Simulation summary

Calculations on BaCu3O4 (Cmmm) (-0.75% uniaxial strain along [100]) with r²SCAN yield a lattice constant a of 5.476 Å. Experiment gives BaCu3O4 (Cmmm) a = 5.5, b = 10.98, c = 3.92 Å (diffraction, on the paper's own axes).